First-principles data

At the an optimally tuned hybrid with spin-orbit coupling level, Ba$_2$YGaTe$_5$ (space group Cmc2$_1$) shows a calculated band gap E$_g$ of 1.3 eV. In experiments on it, the band gap is 1.08 eV (powder, diffuse reflectance).
According to r²SCAN+rVV10, AgNi(CN)4 (space group Cmcm) has a calculated band gap E$_g$ of 0.5 eV.
According to hybrid DFT (HSE06), sodium hexabromorhenate (space group P-31m) has a calculated band gap E$_g$ of 2.8 eV.
According to DFT (r2SCAN), Sc$_4$Pt$_3$Cu (space group Pm) has a calculated band gap E$_g$ of 0.0 eV.
At the r²SCAN+rVV10 level, Rb$_2$HgO$_2$ (space group I4/mmm) shows a calculated band gap E$_g$ of 2.5 eV.
According to hybrid DFT (HSE06), wurtzite MgSe (space group P63mc) has a calculated band gap E$_g$ of 3.6 eV. When MgSe (zincblende, F-43m) is measured, the band gap is 4.0 eV.
According to r²SCAN+rVV10, RbSr$_2$As$_5$ (space group Cmc2$_1$) has a calculated band gap E$_g$ of 0.7 eV.
At the hybrid DFT (HSE06) level, SrAg$_2$GeSe$_4$ (space group I-4) shows a calculated band gap E$_g$ of 1.6 eV.